Calculations on InGaAlAs3 (space group Cm) with DFT-PBEsol yield a B0 of 65 GPa.
With DFT-PBEsol, we obtain for YSc3Al4Sn4 (space group Cm) a B0 of 75 GPa.
With MACE-MPA-0+D3(BJ) (machine-learned potential), we obtain for YAlCl6 (space group C2) a B0 of 14 GPa.
Calculations on magnesium silicon nitride (space group P3m1) with DFT-r2SCAN yield a B0 of 166 GPa. In the lab, MgSiN2 (Pna21) shows a bulk modulus of 184 GPa (powder).
Calculations on KNa2H3 (space group Immm) with MACE-MPA-0 (machine-learned potential) yield a B0 of 19 GPa.
Calculations on La4Pt4I3Br (space group Cm) with rVV10 yield a B0 of 31 GPa.
Calculations on Ga7P2AsSb4 (space group R3m) with DFT-PBEsol yield a B0 of 60 GPa.
With DFT-PBEsol, we obtain for Ti2Nb2CN3 (space group Amm2) a B0 of 285 GPa.
With MACE-MPA-0 (machine-learned potential), we obtain for Ti2GaC (space group R3m) a B0 of 140 GPa.
With MACE-MPA-0 (machine-learned potential), we obtain for Ca3BeN2O (space group P4/mmm) a B0 of 95 GPa.
Calculations on Hg3ZnSeSTe2 (space group Amm2) with DFT (LDA) yield a B0 of 55 GPa.
With DFT-PBEsol, we obtain for Ni3Cu2Pt (space group C2/m) a B0 of 215 GPa.
Calculations on ScAgCuAl (space group F-43m) with PET-MAD-S 1.6 (machine-learned potential) yield a B0 of 92 GPa.
With PET-OMAD-S (machine-learned potential), we obtain for TaPt (space group P4/mmm) a B0 of 236 GPa.
Calculations on Mg2ScWS6 (space group R3) with DFT-PBEsol yield a B0 of 86 GPa.
With DFT-PBEsol, we obtain for HfZrRuZn (space group I4/mmm) a B0 of 154 GPa.